[r²SCAN+D3(BJ)-ATM] Cs2RbNbOF5 (I4mm): calculated band gap = 0.00 eV
[DFT-HSE06] LuZn2 (Imma), (110)-oriented surface, d_slab = 5.5 Å: electronic density of states near the Fermi level (within about 0.2 eV) = 0.585 states/eV per atom
[DFT-HSE06] TaCo4Al5 (P4/mmm), (110)-oriented surface, d_slab = 8.0 Å (remark: doubtful: it includes the strain energy of another functional's geometry): surface energy γ = 2.43 J m-2
[DFT-PBEsol] Zr6Zn5In (Immm), (001) surface, 13.1 Å film: surface energy γ = 1.81 J m-2
[DFT (LDA)] NaAuC2 (P4/mmm): cell volume per atom = 16.6 Å^3/atom
[rVV10] germanium(II) sulfide (P3m1): cell volume per atom = 23.9 Å^3/atom [experimental value: GeS (Pnma): volume = 20.48 Å³/atom (diffraction)]
[r²SCAN+rVV10] SrPb2F6 (Immm), (001)-oriented surface, d_slab = 12.4 Å: surface energy γ = 0.44 J m-2
[rVV10] ordered In0.5Ga0.5GeTe3 (P312): cell volume per atom = 32.1 Å^3/atom
[DFT-PBEsol] InAu2SbBi2, (11-20) film, about 9 Å thick (on the ordered crystal's own axes), with Ag for the outermost In: calculated band gap = 0.00 eV
[DFT-HSE06] NbMoAs2 (Pc): formation energy = -0.56 eV/atom
[DFT (LDA)] Bi2Sb4Te9 (P3m1): calculated highest occupied to lowest unoccupied eigenvalue gap = 0.168 eV
[HISS] Ag4Cu, thin (001)-oriented layer, ~11 Å slab cut parallel to {103} of the tetragonal parent structure, with Zn occupying the outermost Ag sites: vacuum work function = 4.15 eV